DFT results

At the r2SCAN meta-GGA level, A15 Nb3Au shows an average volume per atom of 17.7 Å^3/atom. Measurements on it find a volume of 17.56 Å³/atom (diffraction).
According to r2SCAN meta-GGA, orthorhombic InBNP [Pmc21] has an average volume per atom of 13.8 Å^3/atom.
At the r2SCAN meta-GGA level, BaB2PbO6 [R-3] (+1% biaxial strain in the (10-10) plane) shows an average volume per atom of 13.9 Å^3/atom.
According to r2SCAN+D3(BJ), tetragonal BCl [P42/nmc] (at 1 GPa) has an average volume per atom of 19.8 Å^3/atom. Experiment gives BCl (P42/nmc) at ambient pressure a volume of 22.29 Å³/atom (diffraction).